Task: estimate the r2SCAN result for Na$_{4}$BiAlO$_{6}$ (C2, monoclinic).
Answer: K$_{0}$ 96 GPa

Q: What does r2SCAN give for B2 RuAl (Pm-3m, cubic)?
A: The cell volume per atom is 13.3 Å³/atom.
Measurements on RuAl (Pm-3m) find a volume of 13.39 Å³/atom (diffraction).

Task: estimate the r2SCAN result for Cs$_{2}$TlCl$_{5}$ (P4/mmm, tetragonal).
Answer: net magnetic moment μ 0.00 μB per atom

Q: What does HSEsol give for Cs$_{4}$Be$_{2}$TeS$_{3}$ (Pmc2$_{1}$, orthorhombic)?
A: The computed smallest direct gap is 3.17 eV, the computed SOC-corrected band gap is 3.08 eV, the mass per unit volume is 4.11 g/cm3 and the ΔE vs. competing phases is 54 meV atom⁻¹.

Q: What does r2SCAN give for BiIBr$_{3}$ (F222, orthorhombic)?
A: The mass per unit volume is 4.23 g/cm3, the ΔE vs. competing phases is 45 meV atom⁻¹ and the atomisation energy per atom is 2.13 eV atom⁻¹.

Task: estimate the r2SCAN+rVV10 result for Bi$_{2}$WO$_{6}$ (Aea2, orthorhombic).
Answer: mass per unit volume 9.45 g/cm3 and atomisation energy per atom 5.30 eV atom⁻¹
As measured, Bi2WO6 (Pca21) has a density of 9.5 g/cm³.

Task: estimate the r2SCAN+rVV10 result for Si$_{3}$Br$_{7}$ (R-3, rhombohedral).
Answer: formation energy from the elements -0.58 eV atom⁻¹

Task: estimate the r2SCAN result for Y$_{2}$ScH$_{6}$ (I4/mmm, tetragonal).
Answer: energy cost of H$_{2}$ loss 2.25 eV per molecule and mass loss as H$_{2}$ in the first decomposition step 0.88 %